| formula | space group | case | method | V/N [Å³ per atom] | expt. |
|---|---|---|---|---|---|
| orthorhombic ScGe₂ | Cmcm, orthorhombic | - | LDA | 17.2 | - |
| CsAlW2O8 | P-3m1 | - | r²SCAN | 18.3 | - |
| triclinic MgHfGe₃O₉ | P-1, triclinic | - | r²SCAN | 10.1 | - |
| monoclinic Ta₁₉Pt₃Zn₈ | Cm, monoclinic | - | r²SCAN | 16.4 | - |
| cubic YPd₃S₄ | Pm-3n, cubic | - | r²SCAN | 18.6 | - |
| hexagonal Rb₂Sc₆Te₉ | P-62m, hexagonal | - | r²SCAN+rVV10 | 32.2 | - |
| RbSiTe2 | I-42m | - | r²SCAN | 48.5 | - |
| monoclinic LiAg₂SbSeS₃ | Cm, monoclinic | - | r²SCAN+rVV10 | 23.9 | - |
| WRe2N | P3m1 | - | r²SCAN | 12.5 | - |
| tetragonal Zn₃O₂F₂ | I4₁md, tetragonal | NSP calculation | HSE06 | 12.0 | - |
| triclinic Mo₂Sn₃₀Ge₁₅Si₁₅Sb₂ | P1, triclinic | - | r²SCAN | 28.3 | - |
| trigonal Ga₂SeS | P-3m1, trigonal | - | r²SCAN+rVV10 | 23.1 | - |
| cubic Hf₃N₄ | I-43m, cubic | - | r²SCAN | 13.3 | Hf3N4 (I-43d): volume = 10.75 Å³/atom (diffraction) |
| Cu2W4O13 | P1 | - | r²SCAN | 12.9 | - |
| MgMn2Rh4Hg2H | I4/mmm | - | r²SCAN | 14.5 | - |
| rhombohedral Ni₆Fe₂O₉ | R-3, rhombohedral | - | HSE06 | 9.6 | - |